{"formula": "ordered WS0.25Te1.75", "sg": "Pm", "xc": "rVV10", "calculated widest gap near the Fermi level [eV]": 0.562, "calculated gap between filled and empty levels [eV]": 0.562}
{"formula": "In7PbO12", "sg": "P1", "case": "pair arrangement: intermediate", "xc": "r2SCAN+SOC", "calculated widest gap near the Fermi level [eV]": 0.807, "calculated gap between filled and empty levels [eV]": 0.807}
{"formula": "ordered In0.75Ga0.25Se", "sg": "P1", "case": "neutral Va_Se (site 2 of 8), calculated in a cell of 32 atoms", "xc": "r2SCAN+D4", "calculated widest gap near the Fermi level [eV]": 0.638, "calculated gap between filled and empty levels [eV]": 0.638}
{"formula": "stannite Cu2HgSnSe4", "sg": "I-42m", "case": "Bi substituting for Sn, 1 in 5", "xc": "r²SCAN", "calculated widest gap near the Fermi level [eV]": 0.230, "calculated gap between filled and empty levels [eV]": 0.000, "experiment": "undoped Cu2HgSnSe4 (tetragonal, I-42m): band gap = 0.17 eV"}
{"formula": "BaCdOSe", "sg": "P63mc", "case": "Cu substituting for Cd, 1 in 8", "xc": "HSE", "calculated widest gap near the Fermi level [eV]": 1.102, "net spin moment of the cell [μB]": 1, "largest spin moment on one atom [μB]": 0.578}
{"formula": "wurtzite cadmium telluride", "sg": "P6_3mc", "case": "neutral Te_Cd, calculated in a cell of 36 atoms", "xc": "HSE06@PBE", "calculated widest gap near the Fermi level [eV]": 1.258, "calculated gap between filled and empty levels [eV]": 1.258, "experiment": "CdTe (P63mc): band gap = 1.47 eV (film, UV-Vis absorption)"}
{"formula": "ferroelectric lithium niobate", "case": "Cd_Nb, substitution level 1/8", "xc": "RS-DDH", "calculated widest gap near the Fermi level [eV]": 2.537, "calculated gap between filled and empty levels [eV]": 2.537, "net spin moment of the cell [μB]": 3, "largest spin moment on one atom [μB]": 0.802, "experiment": "undoped LiNbO3 (ferroelectric, R3c): optical gap = 3.78 eV (direct, optical absorption)"}
{"formula": "YSc3In2N6", "sg": "C2", "case": "Hg substituting for In (site 1 of 2), 16.7% Hg", "xc": "HSE", "remark": "doubtful: differences from other cells or methods may come from unequal k-meshes, smearings or other settings", "calculated widest gap near the Fermi level [eV]": 1.530, "calculated gap between filled and empty levels [eV]": 0.000, "net spin moment of the cell [μB]": 1, "largest spin moment on one atom [μB]": 0.123}
{"formula": "Ag3PS4 (silver thiophosphate)", "sg": "Pmn2_1", "case": "Mo_P, substitution level 1/4", "xc": "M08-SO", "remark": "doubtful", "calculated widest gap near the Fermi level [eV]": 3.729, "experiment": "undoped Ag3PS4 (Pmn21): band gap = 2.43 eV (powder, diffuse reflectance)"}
{"formula": "ordered Cs0.2Rb0.8F", "sg": "C2/m", "case": "neutral Cs_Rb (site 2 of 2), calculated in a cell of 30 atoms", "xc": "HSE", "calculated widest gap near the Fermi level [eV]": 7.395, "calculated gap between filled and empty levels [eV]": 7.395}
{"formula": "ordered In0.75Al0.25As0.5Sb0.5", "sg": "P1", "xc": "HSE", "calculated widest gap near the Fermi level [eV]": 0.524, "calculated gap between filled and empty levels [eV]": 0.524}
{"formula": "CaAgAsO4", "sg": "Cmcm", "case": "neutral Va_O (site 2 of 2), calculated in a cell of 28 atoms", "xc": "RS-DDH", "calculated widest gap near the Fermi level [eV]": 4.365, "calculated gap between filled and empty levels [eV]": 4.365}
{"formula": "Rb2LaBiSe4", "sg": "P2/m", "case": "neutral Va_Rb (site 2 of 2), calculated in a cell of 32 atoms", "xc": "LDA", "calculated widest gap near the Fermi level [eV]": 1.637, "calculated gap between filled and empty levels [eV]": 0.000}
{"formula": "TiPtS2Se2", "sg": "Pm", "xc": "rVV10", "calculated widest gap near the Fermi level [eV]": 0.312, "calculated gap between filled and empty levels [eV]": 0.312}
{"formula": "Bi2Si3O9", "sg": "P6_3/m", "xc": "HSE", "calculated widest gap near the Fermi level [eV]": 5.084, "calculated gap between filled and empty levels [eV]": 5.084}
{"formula": "K3In2Br5", "sg": "I4/mmm", "case": "neutral In-on-K antisite (site 1 of 2), 30-atom cell", "xc": "HSE", "calculated widest gap near the Fermi level [eV]": 2.367, "calculated gap between filled and empty levels [eV]": 2.367}
{"formula": "half-Heusler NbIrGe", "sg": "F-43m", "case": "neutral Ge vacancy, 48-atom cell", "xc": "HSE", "calculated widest gap near the Fermi level [eV]": 0.415, "net spin moment of the cell [μB]": 2, "largest spin moment on one atom [μB]": 0.155}
{"formula": "MgCu2SiS4", "sg": "Pmn2_1", "case": "Cr_Si, substitution level 1/4", "xc": "r2SCAN0", "remark": "doubtful", "calculated widest gap near the Fermi level [eV]": 1.951, "experiment": "undoped MgCu2SiS4 (Pmn21): optical gap = 3.2 eV (at an unstated temperature, by diffuse reflectance)"}
{"formula": "In6GaAlN8", "sg": "Cm", "case": "neutral N vacancy (site 3 of 8), 32-atom cell", "xc": "HSE", "calculated widest gap near the Fermi level [eV]": 1.648, "calculated gap between filled and empty levels [eV]": 0.000}
{"formula": "GaI2 (gallium diiodide)", "sg": "C2/m", "case": "Ge_Ga, substitution level 1/8", "xc": "optB88-vdW", "calculated widest gap near the Fermi level [eV]": 0.278, "calculated gap between filled and empty levels [eV]": 0.000}
{"formula": "Ba2LaTaO6", "sg": "R-3", "case": "Ir substituting for Ta, 1 in 4", "xc": "HSE", "calculated widest gap near the Fermi level [eV]": 2.227, "calculated gap between filled and empty levels [eV]": 1.400, "net spin moment of the cell [μB]": 2, "largest spin moment on one atom [μB]": 1.095}
{"formula": "Zr2FePtSb2", "sg": "I-42d", "case": "Ru_Fe, substitution level 1/4", "xc": "BLYP", "calculated widest gap near the Fermi level [eV]": 1.047, "calculated gap between filled and empty levels [eV]": 1.047}
{"formula": "Al7P6Sb", "sg": "R3", "xc": "MS2", "calculated widest gap near the Fermi level [eV]": 1.806, "calculated gap between filled and empty levels [eV]": 1.806}
{"formula": "CaTiO3 (calcium titanate)", "sg": "R-3", "case": "F_O, substitution level 1/24", "xc": "r²SCAN", "calculated widest gap near the Fermi level [eV]": 3.629, "calculated gap between filled and empty levels [eV]": 0.425, "experiment": "undoped CaTiO3 (Pnma): band gap = 3.6 eV (approximate)"}